Calculated properties

At the HISS+SOC level, CoCuInNb [F-43m] (remark: doubtful: the gap is so narrow that the bands may be inverted) shows a hole effective mass (harmonic mean over directions) of 0.840 m0. At the BEEF-vdW level, Pb2SSe [Fmmm] (remark: doubtful) shows a hole effective mass (harmonic mean over directions) of 0.141 m0. At the HSE06 hybrid DFT level, CdMg3Te4 [Pmm2] shows a hole effective mass (harmonic mean over directions) of 0.386 m0. At the rVV10 level, a 2D form of Bi2MgTe4 [R-3m] (1 layer) shows a hole effective mass (harmonic mean over directions) of 0.446 m0. According to r2SCAN meta-GGA, AlO3Si [P-31m] has a hole effective mass (harmonic mean over directions) of 0.852 m0. According to HSE06 hybrid DFT, CdHg2Te3 [Cmc21] has a hole effective mass (harmonic mean over directions) of 0.114 m0. According to rev-vdW-DF2, a 2D form of SnO (tin monoxide) [Pca2_1] (1 layer) has a hole effective mass (harmonic mean over directions) of 0.955 m0. At the r2SCAN meta-GGA level, Ga2Al3P3Sb2 [Imm2] shows a hole effective mass (harmonic mean over directions) of 0.339 m0. According to DFT-LDA, Au2F8Mg [C2/m] (remark: doubtful) has a hole effective mass (harmonic mean over directions) of 4.614 m0. At the SCAN level, KO3RbSn2 [R-3m] shows a hole effective mass (harmonic mean over directions) of 0.235 m0. At the r2SCAN meta-GGA level, Nb2O3 (niobium(III) oxide) [R-3] (remark: doubtful: the gap is so narrow that the bands may be inverted) shows a hole effective mass (harmonic mean over directions) of 1.158 m0. At the r2SCAN+SOC level, Al3GaInSb5 [Imm2] shows a hole effective mass (harmonic mean over directions) of 0.127 m0. According to r2SCAN meta-GGA, Mg2PbSe2Sn2Te3 [Immm] has a hole effective mass (harmonic mean over directions) of 0.136 m0. At the r2SCAN meta-GGA level, I2PSbSr4 [P2/m] (remark: doubtful) shows a hole effective mass (harmonic mean over directions) of 0.637 m0. At the r2SCAN meta-GGA level, N8U3W [Pm-3m] shows a hole effective mass (harmonic mean over directions) of 1.452 m0. At the optB88-vdW level, a 2D form of At3Sb [R-3] (2 layers) shows a hole effective mass (harmonic mean over directions) of 1.727 m0. At the DFT-LDA level, S6TiZr2 [C2/m] shows a hole effective mass (harmonic mean over directions) of 0.295 m0. At the DFT (PBEsol) level, Ca3Al2O6 [I4/mmm] shows a hole effective mass (harmonic mean over directions) of 1.011 m0, a Hill-averaged shear modulus G_H of 74.94 GPa, a modulus of elasticity (Hill average) of 191.6 GPa, an elastic constant C11 of 221.3 GPa and an elastic constant C12 of 167.9 GPa. In the lab, Ca3Al2O6 (Pa-3) shows a Young's modulus of 145 GPa. At the r2SCAN meta-GGA level, H8N2ClF [F-43m] shows a hole effective mass (harmonic mean over directions) of 1.878 m0. At the r2SCAN+D3(BJ) level, Br2INa [P6_3/mmc] shows a hole effective mass (harmonic mean over directions) of 1.317 m0. At the mBEEF level, LiNbO12Sr4Ta2 [I4/mmm] (remark: doubtful) shows a hole effective mass (harmonic mean over directions) of 1.616 m0. At the r2SCAN meta-GGA level, As2BiCa4Mg2Sb [Cm] shows a hole effective mass (harmonic mean over directions) of 0.473 m0 and a mixing enthalpy with respect to Cmc21 Ca2MgAsSb and Cmc21 Ca2MgAsBi of 0.572 meV per atom. According to HSE06 hybrid DFT, H4Mg4PRa4Sb3 [P3m1] has a hole effective mass (harmonic mean over directions) of 0.480 m0 and a mixing enthalpy with respect to P3m1 RaMgPH and P3m1 RaMgSbH of 5.221 meV per atom. At the DFT (PBEsol) level, Ca2O12Se2SiTi [C2] (remark: doubtful) shows a hole effective mass (harmonic mean over directions) of 3.269 m0. According to r2SCAN meta-GGA, iron vanadate-IV (remark: not the ground state) has a hole effective mass (harmonic mean over directions) of 0.841 m0 and a largest on-site spin moment of 4.028 μB. In the lab, FeVO4 (P-1) shows an ordered moment of 4.51 μB (for Fe, the largest of three sites, along the ellipse's major axis, at 2 K, by neutron diffraction). According to r2SCAN meta-GGA, Ca4O5Sr [C2/m] has a hole effective mass (harmonic mean over directions) of 0.889 m0. According to GLLB-SC, Ba2H2Se [P-3m1] has a hole effective mass (harmonic mean over directions) of 0.901 m0. According to r2SCAN meta-GGA, Ag2S2SnTe [Cmc2_1] has a hole effective mass (harmonic mean over directions) of 0.229 m0. According to vdW-DF2, CsCuCdS2 [Cmme] (remark: doubtful) has a hole effective mass (harmonic mean over directions) of 1.343 m0. At the EV93 level, TiAuAl [F-43m] shows a hole effective mass (harmonic mean over directions) of 1.660 m0. According to DFT (PBEsol), MgCdSeTe [R3m] has a hole effective mass (harmonic mean over directions) of 0.248 m0, a Hill-averaged shear modulus G_H of 13.92 GPa, a modulus of elasticity (Hill average) of 37.65 GPa, an elastic constant C11 of 67.20 GPa and an elastic constant C12 of 34.04 GPa. According to r2SCAN+SOC, CsHg2GaSe4 [I222] (remark: doubtful) has a hole effective mass (harmonic mean over directions) of 1.543 m0.